Computed values

SiAsS in P-1 (uniaxial strain ε = +1.2% along [100]) was studied in HSE06+D3 (remark: without LO-TO splitting), where its top zone-centre optical mode equals 557 1/cm.
Within DFT (PBEsol), Li2CdSiSe2STe in Cm (biaxial ε∥ = +0.8%, (001) plane) (remark: without LO-TO splitting) is found to have a top zone-centre optical mode of 485 1/cm.
TlGaPAs in R3m was studied in PET-MAD-S 1.6 (machine-learned potential) (remark: without LO-TO splitting), where its top zone-centre optical mode equals 353 1/cm.
Within DFT (PBEsol), GaAlS2Se in Cm (remark: without LO-TO splitting) is found to have a top zone-centre optical mode of 487 1/cm.
Within PET-OMat-S+D3(BJ) (machine-learned potential), ZrSHCl in R3m (uniaxial strain ε = -1.2% along [1-100]) (remark: without LO-TO splitting) is found to have a top zone-centre optical mode of 1389 1/cm.
Within HSE06 hybrid DFT, SrMgPtGe2 in I-4m2 (+2.25% biaxial (001) strain at constant perpendicular cell length) (remark: without LO-TO splitting) is found to have a top zone-centre optical mode of 272 1/cm.
Within optB88-vdW, PdGe in P213 (at 15 GPa) (remark: without LO-TO splitting) is found to have a top zone-centre optical mode of 210 1/cm.
Within PET-OMat-S+D3(BJ) (machine-learned potential), chalcopyrite CuGaSe2 in I-42d (+0.75% biaxial strain in the (110) plane) (remark: without LO-TO splitting) is found to have a top zone-centre optical mode of 242 1/cm. Experiment gives unstrained CuGaSe2 (I-42d) a highest zone-centre phonon of 257 cm⁻¹ (polarised infrared reflectivity).
Zr3S2Se4 in P3m1 (cell parameters taken from Ti3S2Se4) was studied in r2SCAN+D3(BJ) (remark: without LO-TO splitting), where its top zone-centre optical mode equals 373 1/cm.
Hf4Cr in I4/m (at 6 GPa) was studied in r2SCAN meta-GGA (remark: without LO-TO splitting), where its top zone-centre optical mode equals 239 1/cm.
CdHg6Se5Te2 in R3m was studied in SevenNet-l3i5 (machine-learned potential) (remark: without LO-TO splitting), where its top zone-centre optical mode equals 176 1/cm.
TaTiCrRu in P4mm was studied in DFT (PBEsol) (remark: without LO-TO splitting), where its top zone-centre optical mode equals 320 1/cm.
Within rVV10, InSiTe3 in P-31m (biaxial ε∥ = +2.4%, (0001) plane) (remark: without LO-TO splitting) is found to have a top zone-centre optical mode of 454 1/cm.
BaSeSO6 in R3 was studied in rVV10 (remark: without LO-TO splitting), where its top zone-centre optical mode equals 1166 1/cm.
anti-Ruddlesden-Popper Na4OI2 was studied in DFT (PBEsol) (remark: without LO-TO splitting), where its top zone-centre optical mode equals 366 1/cm.
Within DFT (PBEsol), Zr2SSeTe2 in Imm2 (remark: without LO-TO splitting) is found to have a top zone-centre optical mode of 270 1/cm.
Ta2CrMn in P4/mmm was studied in DFT (PBEsol) (remark: without LO-TO splitting), where its top zone-centre optical mode equals 303 1/cm.
Within r2SCAN meta-GGA, ordered GaP0.5Sb0.5 in R3m (biaxial ε∥ = +1.2%, (0001) plane) (remark: without LO-TO splitting) is found to have a top zone-centre optical mode of 354 1/cm.
Within Stillinger-Weber (force field), Cd3ZnTe3S in Pmm2 (+2% uniaxial strain along [001]) (remark: without LO-TO splitting) is found to have a top zone-centre optical mode of 392 1/cm.
Within DFT (PBEsol), wurtzite MgTe (remark: without LO-TO splitting) is found to have a top zone-centre optical mode of 261 1/cm.
Within HSE06 hybrid DFT, ZrNbAl4 in F-43m (biaxial ε∥ = +0.5%, (001) plane) (remark: without LO-TO splitting) is found to have a top zone-centre optical mode of 511 1/cm.
Within DFT (PBEsol), ordered Cd0.25Hg0.75Se0.5Te0.5 in Cmm2 (remark: without LO-TO splitting) is found to have a top zone-centre optical mode of 172 1/cm.
Within DFT-LDA, Mg2AuCu in Fm-3m (remark: without LO-TO splitting) is found to have a top zone-centre optical mode of 285 1/cm.
TiVGe in I4/mmm was studied in MACE-MPA-0 (machine-learned potential) (remark: without LO-TO splitting), where its top zone-centre optical mode equals 274 1/cm.